DFT-PBEsol predicts that hexagonal Li3P (space group P63/mmc) has a lattice constant a of 4.201 Å and a density of 1.500 g/cm³. As measured, it has a = 4.273, c = 7.595 Å (Na3As type) and a density of 1.43 g/cm³ (hexagonal).

DFT-PBEsol predicts that InTeS (space group Cmcm) (pressurized to 4.5 GPa) has a lattice constant a of 3.802 Å, a lattice constant b of 13.27 Å, a lattice constant c of 5.618 Å, a density of 6.434 g/cm³ and a mean distance to the nearest neighbour of 2.640 Å.

hybrid DFT (HSE06) gives AuAsO₄ (space group I4̄) a lattice constant a of 6.048 Å, a lattice constant c of 4.559 Å, a density of 6.689 g/cm³ and a mean distance to the nearest neighbour of 1.750 Å.

DFT (r2SCAN) predicts that Sn3SiGe4 (space group Amm2) (+1% biaxial strain in the (100) plane) has a lattice constant a of 4.208 Å, a lattice constant b of 8.549 Å, a lattice constant c of 12.15 Å, a density of 5.127 g/cm³, a mean distance to the nearest neighbour of 2.547 Å and a shortest distance from Si to its first shell of neighbours of 2.522 Å.

DFT-PBEsol predicts that BaHfSiO₅ (space group C2/c) has a lattice constant a of 7.017 Å, a lattice constant b of 9.344 Å, a lattice constant c of 7.537 Å, a density of 6.242 g/cm³, a mean distance to the nearest neighbour of 1.843 Å and a β of the conventional cell of 114.1 °.

DFT (r2SCAN) predicts that cubic LaAlO₃ has a lattice constant a of 3.787 Å, a density of 6.539 g/cm³ and a mean distance to the nearest neighbour of 2.050 Å. In experiments on it, a = 3.81 Å (cubic, high-temperature phase, above 435 C). In experiments on LaAlO3 (pseudocubic perovskite, R-3c), the density is 6.51 g/cm³ (single crystal, 298 K).

DFT (r2SCAN) predicts that SnSi7 (space group P3m1) has a lattice constant a of 3.922 Å, a lattice constant c of 13.04 Å, a density of 3.014 g/cm³, a mean distance to the nearest neighbour of 2.386 Å, a shortest distance from Si to its first shell of neighbours of 2.350 Å and a longest distance from Si to its first shell of neighbours of 2.595 Å.

DFT (r2SCAN) gives Na2Mg2AsSb (space group P4mm) a lattice constant a of 4.516 Å, a lattice constant c of 7.378 Å, a density of 3.214 g/cm³ and a mean distance to the nearest neighbour of 2.855 Å.

DFT (r2SCAN) gives Fr2RbBiH2F4 (space group I4/mmm) a lattice constant a of 6.997 Å, a lattice constant c of 9.749 Å, a density of 5.694 g/cm³ and a mean distance to the nearest neighbour of 2.528 Å.

DFT (r2SCAN) predicts that RbBrF2 (space group P63/mmc) has a lattice constant a of 4.609 Å, a lattice constant c of 11.75 Å, a density of 3.124 g/cm³, a mean distance to the nearest neighbour of 2.190 Å, a shortest distance from Br to its first shell of neighbours of 1.977 Å and a longest distance from Br to its first shell of neighbours of 1.977 Å.

DFT-PBEsol gives PdFeOTe (space group P4/nmm) a lattice constant a of 3.867 Å, a lattice constant c of 8.293 Å, a density of 8.191 g/cm³, a mean distance to the nearest neighbour of 2.332 Å, a shortest distance from Pd to its first shell of neighbours of 2.729 Å and a longest distance from Pd to its first shell of neighbours of 2.735 Å.

DFT (r2SCAN) predicts that Lu₂BiTe (space group C2/m) has a lattice constant a of 7.508 Å, a lattice constant b of 4.333 Å, a lattice constant c of 7.458 Å, a density of 9.972 g/cm³, a mean distance to the nearest neighbour of 3.053 Å and a mean distance from Lu to its 6 nearest neighbours of 3.057 Å.

DFT (r2SCAN) predicts that Y₂Ir₂In (space group Immm) has a lattice constant a of 4.380 Å, a lattice constant b of 5.893 Å, a lattice constant c of 8.320 Å, a density of 10.47 g/cm³ and a mean distance to the nearest neighbour of 2.764 Å.

DFT (r2SCAN) predicts that Cs4TlCl5 (space group I4) has a lattice constant a of 10.86 Å, a lattice constant c of 6.957 Å, a density of 3.695 g/cm³, a mean distance to the nearest neighbour of 3.287 Å and a mean distance from Cl to its nearest neighbour of 3.227 Å.

DFT (r2SCAN) predicts that BaFe₂C₂ (space group I4/mmm) has a lattice constant a of 3.503 Å, a lattice constant c of 11.24 Å, a density of 6.575 g/cm³ and a mean distance to the nearest neighbour of 2.167 Å.

DFT (r2SCAN) gives C54 TiSi₂ (+2.4% [100] uniaxial strain) a lattice constant a of 4.891 Å, a lattice constant b of 8.222 Å, a lattice constant c of 8.482 Å, a density of 4.052 g/cm³, a mean distance to the nearest neighbour of 2.534 Å and a shortest distance from Si to its first shell of neighbours of 2.527 Å. Experimentally, TiSi2 (Fddd) has a = 4.8, b = 8.268, c = 8.552 Å (diffraction, on the paper's own axes). Experimentally, unstrained TiSi2 (Fddd) has a density of 4.043 g/cm³.

DFT (r2SCAN) gives Hf6PtAl2 (space group P-62m) a lattice constant a of 7.917 Å, a lattice constant c of 3.338 Å, a density of 12.10 g/cm³, a mean distance to the nearest neighbour of 2.830 Å, a shortest distance from Hf to its first shell of neighbours of 2.694 Å and a longest distance from Hf to its first shell of neighbours of 3.338 Å. Experiment gives it a = 7.905, c = 3.344 Å (polycrystal, X-ray powder diffraction).

DFT (r2SCAN) predicts that Hg5SSeTe3 (space group R3m) (-2% uniaxial strain along [0001]) has a lattice constant a of 4.536 Å, a lattice constant c of 54.08 Å, a density of 7.739 g/cm³, a mean distance to the nearest neighbour of 2.704 Å, a shortest distance from S to its first shell of neighbours of 2.550 Å and a longest distance from S to its first shell of neighbours of 2.690 Å.

DFT (r2SCAN) gives GeC (space group R3m) a lattice constant a of 3.227 Å, a lattice constant c of 63.37 Å, a density of 5.902 g/cm³, a mean distance to the nearest neighbour of 1.977 Å and a shortest distance from Ge to another atom of 1.976 Å.

DFT-PBEsol gives Ta₂CoP (space group Amm2) a lattice constant a of 3.470 Å, a lattice constant b of 3.438 Å, a lattice constant c of 9.394 Å, a density of 13.39 g/cm³ and a mean distance to the nearest neighbour of 2.372 Å.

DFT (r2SCAN) gives ordered In₀.₈Ga₀.₂As₀.₂Sb₀.₈ (space group R3m) (pressurized to 4.5 GPa) a lattice constant a of 4.395 Å, a lattice constant c of 53.99 Å, a density of 6.017 g/cm³, a mean distance to the nearest neighbour of 2.657 Å, a shortest distance from As to its first shell of neighbours of 2.586 Å and a longest distance from As to its first shell of neighbours of 2.646 Å.

DFT (r2SCAN) predicts that AlB₃N₄ (space group P4̄m2) (pressurized to 6 GPa) has a lattice constant a of 2.654 Å, a lattice constant c of 7.724 Å, a density of 3.523 g/cm³, a mean distance to the nearest neighbour of 1.617 Å, a shortest distance from B to its first shell of neighbours of 1.588 Å and a longest distance from B to its first shell of neighbours of 1.597 Å.

DFT (r2SCAN) predicts that TiMoRu3Co3 (space group P-4m2) has a lattice constant a of 3.729 Å, a lattice constant c of 7.276 Å, a density of 10.24 g/cm³ and a mean distance to the nearest neighbour of 2.589 Å.

DFT (r2SCAN) gives AgAlO₂ (space group Pna2₁) (+3% [001] uniaxial strain) a lattice constant a of 5.346 Å, a lattice constant b of 6.872 Å, a lattice constant c of 5.580 Å, a density of 5.405 g/cm³, a mean distance to the nearest neighbour of 1.912 Å and a shortest distance from O to its first shell of neighbours of 1.763 Å. Experimentally, AgAlO2 (Pna21) has a = 5.431, b = 6.98, c = 5.375 Å (diffraction, on the paper's own axes).